- Pt2In3Al2 (No. 71): DFT-r2SCAN mean atomic volume 20.7 A^3/atom
- delafossite CuInO2 (R-3m): DFT-r2SCAN mean atomic volume 13.7 A^3/atom; vs measured: volume 13.60 Å³/atom (diffraction)
- Nb5Sn3 (No. 140): DFT-r2SCAN mean atomic volume 19.3 A^3/atom
- Sr2N3H (No. 9): DFT-HSE06 mean atomic volume 14.8 A^3/atom
- Nb6Mn6BeGeSi2As2 (P3): DFT-r2SCAN mean atomic volume 14.7 A^3/atom
- Ca3CrO4 (Pmmm): DFT-HSE06 mean atomic volume 13.2 A^3/atom
- InGaSe (No. 63): r2SCAN+rVV10 mean atomic volume 24.9 A^3/atom
- Pt9Si (No. 129): DFT-r2SCAN mean atomic volume 15.6 A^3/atom
- NaMgIrH6 (No. 166): DFT-r2SCAN mean atomic volume 9.0 A^3/atom
- Sr2InGaO5 (No. 14): DFT-r2SCAN mean atomic volume 14.4 A^3/atom
- CaGd4Y11Ru4I20 (P1): DFT-r2SCAN mean atomic volume 35.2 A^3/atom
- Fe5Pd (No. 123): DFT-r2SCAN mean atomic volume 12.4 A^3/atom
- Ba2GaSe3 (No. 12): DFT-r2SCAN mean atomic volume 35.0 A^3/atom
- MgSe (No. 217): r2SCAN+rVV10 mean atomic volume 32.7 A^3/atom
- AgAsSe3 (P212121): r2SCAN+rVV10 mean atomic volume 26.2 A^3/atom
- Au2Sc2SnS4 (P3m1): r2SCAN+rVV10 mean atomic volume 22.3 A^3/atom
- Ti2RuO7 (P21/c): r2SCAN+rVV10 mean atomic volume 10.7 A^3/atom
- AlTiTaN4 (No. 62): DFT-r2SCAN mean atomic volume 9.6 A^3/atom
- Zr2Te5 (No. 12): r2SCAN+rVV10 mean atomic volume 28.3 A^3/atom
- MnPd2Zn3 (No. 47): DFT-r2SCAN mean atomic volume 14.1 A^3/atom
- Hg2GeBi4 (No. 6): r2SCAN+rVV10 mean atomic volume 31.5 A^3/atom
- Ir2O3 (No. 224): DFT-r2SCAN mean atomic volume 10.9 A^3/atom
- Sr3NiO5 (P4/mmm): r2SCAN+U mean atomic volume 13.9 A^3/atom
- NbVO5 (P42/m): DFT-r2SCAN mean atomic volume 12.1 A^3/atom
- SnW2Se6 (No. 2): r2SCAN+rVV10 mean atomic volume 25.7 A^3/atom
- LaCrCoSi2 (No. 129): DFT-r2SCAN mean atomic volume 17.4 A^3/atom
- Ni3Ga2Sb4 (No. 11): r2SCAN+rVV10 mean atomic volume 18.6 A^3/atom
- Ni2GaAlS5 (C2/m): r2SCAN+rVV10 mean atomic volume 16.6 A^3/atom
- CuAu5Se3 (No. 12): r2SCAN+rVV10 mean atomic volume 21.2 A^3/atom
- NiCuP (No. 189): DFT-r2SCAN mean atomic volume 11.8 A^3/atom
- RuInAs2 (P-3m1): r2SCAN+rVV10 mean atomic volume 19.5 A^3/atom
- Co2Ni3 (No. 139): DFT-r2SCAN mean atomic volume 10.6 A^3/atom